Computed values

Compound & Space group & System & Functional & Remark & Result & lab value \\
\hline
WSnTe4 & P3m1 & at 1.5 GPa & rev-vdW-DF2 & doubtful: the result may have an error that comes from the set-up or the analysis & DOS within ~0.2 eV of EF 0.554 states/eV per atom & - \\
Ce1 Te1 & Fm-3m & (001)-plane biaxial strain: -1.5% & GGA-PBEsol & - & V/N 29.4 Å³ per atom & unstrained Ce1 Te1 (Fm-3m): volume 31.95 Å³/atom (diffraction) \\
Al1 O4 Rb1 Si1 & P6_3 & [11-20] axis strained by +3%, remaining dimensions unchanged & HSE06@PBE & - & calculated band-gap energy 6.06 eV & - \\
O1 Sr1 Te1 Zn1 & Cmcm & - & r2SCAN meta-GGA & - & average electron effective mass 0.37 mₑ & - \\
Cu1 Mg1 O2 & P-6m2 & - & GGA-PBE & - & formation energy -1.59 eV/atom & - \\
N1 V2 & I4_1/amd & sheared by +3.38% between the [110] and [001] axes & GGA-PBEsol & - & average nearest-neighbor distance 1.928 Å; smallest first-neighbour distance of nitrogen 1.928 Å; longest N bond length in the first coordination shell 1.986 Å & - \\
V3NbC3Si & Immm & - & r2SCAN meta-GGA & - & ρ_calc 5.827 g cm⁻³; average nearest-neighbor distance 2.099 Å; length of lattice vector a 4.458 Å; b 4.562 Å; unit-cell parameter c 8.684 Å; average nearest-neighbor distance at the 6-coordinate V site 2.225 Å & - \\
Pt1 S6 Sn2 & P-3m1 & - & PBE+D3(BJ) & - & average electron effective mass 0.41 mₑ & - \\
CrMoO6 & P4mm & - & GGA-PBEsol & - & V/N 13.4 Å³ per atom & - \\
Nb1 O4 Sc1 & P-4m2 & - & WC & doubtful: it includes the strain energy of another functional's geometry & formation energy -3.05 eV/atom & - \\
ordered Zn0.75Hg0.25Te & P6_3mc & - & MACE-MPA-0 (machine-learned potential) & - & V/N 31.5 Å³ per atom & - \\
Ge1 Te1 & - & 2D sheet & MACE-MPA-0 (machine-learned potential) & doubtful: it relaxed to a cell whose proportions differ from the given one's by over 8% & lowest q = 0 optical phonon frequency ν_opt (minus sign if imaginary) 53.99 cm⁻¹ & - \\
Cl2 Sn1 & - & 2D sheet & GGA-PBE & - & ionization potential 6.78 eV & - \\
Ag1 Cu2 F7 Ni1 & P-1 & - & PBE+U & - & V/N 12.9 Å³ per atom & - \\
CV2 & P-3m1 & +0.75% biaxial strain in the (0001) plane & r2SCAN meta-GGA & - & lowest q = 0 optical phonon frequency ν_opt (minus sign if imaginary) 213.0 cm⁻¹ & - \\
zinc-blende GaN & F-43m & - & HSE06 hybrid DFT & - & calculated Eg (direct) 2.756 eV & band gap 3.3 eV (cubic) \\
cubic perovskite KNbO3 & - & - & GGA-PBE & - & calculated band-gap energy 1.51 eV & - \\
ordered In0.5Al0.5P0.5As0.5 & P-4m2 & - & HSE06 hybrid DFT & - & calculated band-gap energy 1.60 eV & - \\
Co4 Nb1 Ti1 & F-43m & - & PET-OMat-S (machine-learned potential) & - & lowest q = 0 optical phonon frequency ν_opt (minus sign if imaginary) 33.17 cm⁻¹ & - \\
Co1 Mn1 O6 Sn2 & R3 & (0001)-plane biaxial strain: +3% & GGA-PBE & not the ground state & max. atomic spin moment ms 4.426 μB; E(ε) − E(0) 18.85 meV per atom; mean in-plane stress σ∥ (positive = tensile) 8.492 GPa & - \\
ordered Si0.5Ge0.5 & P3m1 & +1.5% uniaxial deformation along [0001] & GGA-PBEsol & without LO-TO splitting & highest phonon wavenumber at q = 0 (without LO–TO splitting) 472 cm⁻¹ & Si0.5Ge0.5 (diamond-type random alloy, Fd-3m): highest zone-centre phonon 490 cm⁻¹ (film, 300 K, Raman scattering) \\
Sn2Pb3SeTe4 & Cm & - & GGA-PBEsol & - & formation energy -0.36 eV/atom & - \\
LiGaGe & P63mc & - & GGA-PBEsol & - & V/N 17.2 Å³ per atom & volume 17.07 Å³/atom (diffraction) \\
As1 Cr1 Se4 & - & 2D sheet, both in-plane lattice constants changed by -3% & GGA-PBEsol & - & DOS within ~0.2 eV of EF 0.464 states/eV per atom; spin polarization near EF 38.81 %; max. atomic spin moment ms 2.314 μB; E(ε) − E(0) 20.40 meV per atom; average in-plane stress (tensile positive) -3.183 N/m & - \\
In4P2AsSb & Pm & - & GGA-PBE & doubtful & Voigt–Reuss–Hill shear modulus 24.54 GPa; E_Hill 63.04 GPa; ν (Hill average) 0.285; Vickers hardness predicted by an empirical model 3.705 GPa; polycrystalline P-wave velocity 4.027 km s⁻¹; vt (polycrystal) 2.210 km s⁻¹ & - \\
Mn1 O8 Sn1 Ta2 & C2/m & - & GGA-PBEsol & - & average electron effective mass 0.73 mₑ & - \\
Ge1 Mo1 Si1 & Pnma & (001)-plane biaxial strain: +2.4% & GGA-PBE & - & calculated band-gap energy 0.00 eV & - \\
ordered Sn0.5Ge0.5O2 & I4_1/a & - & revTPSS & - & V/N 10.5 Å³ per atom & - \\
N2 Si1 Zn1 & P3m1 & -0.5% uniaxial deformation along [0001] & HSE06@PBE & - & calculated band-gap energy 2.25 eV & - \\
TiPtPd2Si4 & Pm & -1% uniaxial strain along [010] & PET-OMAD-S (machine-learned potential) & - & V/N 14.8 Å³ per atom & - \\
Mo2 Nb1 Re1 S8 & P3m1 & (0001)-plane biaxial strain: -3% & rev-vdW-DF2 & - & length of lattice vector a 3.124 Å; unit-cell parameter c 24.44 Å; ρ_calc 5.848 g cm⁻³; average nearest-neighbor distance 2.411 Å; smallest first-neighbour distance of rhenium 2.402 Å; longest Re bond length in the first coordination shell 2.411 Å & - \\
Ag3 Cu3 N2 & P-4m2 & - & GGA-PBE & - & formation energy 0.53 eV/atom & - \\